How well do first-principles methods describe ZrOs2 (P63/mmc)?

Volume. Calculations give 16.45 Å³/atom with PET-OMAD-S (machine-learned potential), 16.76 Å³/atom with PET-MAD-S 1.6 (machine-learned potential), 16.48 Å³/atom with PBEsol, 16.95 Å³/atom with PBE, 16.73 Å³/atom with r2SCAN, 17.08 Å³/atom with SevenNet-0 (machine-learned potential), 17.01 Å³/atom with MACE-MPA-0 (machine-learned potential) and 17.02 Å³/atom with PET-OMat-S (machine-learned potential). Experiment gives 16.57 Å³/atom (diffraction).

Band gap. Calculations give 0.00 eV with vdW-DF2, 0.00 eV with r²SCAN+rVV10, 0.00 eV with r2SCAN, 0.00 eV with PBEsol, 0.00 eV with LDA (VWN), 0.00 eV with HSE06, 0.00 eV with LAK, 0.00 eV with WC, 0.00 eV with LDA and 0.00 eV with PBE. Experiment gives 0 eV (a metal, no gap).

Lattice constant c. Calculations give 8.521 Å with PBEsol, 8.582 Å with r2SCAN and 8.601 Å with PBE. In the lab it is 8.538 Å (C14), 8.53 Å (C14) and 8.526 Å (MgZn2 type (C14)).

Debye temperature. Calculations give 326.1 K with PBEsol, 288.4 K with PET-OMAD-S (machine-learned potential) and 327 K with r2SCAN. Experiment gives 346 K (polycrystal, calorimetric, low-temperature heat capacity).

Lattice constant a. Calculations give 5.224 Å with PBE, 5.199 Å with r2SCAN and 5.177 Å with PBEsol. Experiment gives 5.219 Å (C14) and 5.2 Å (C14).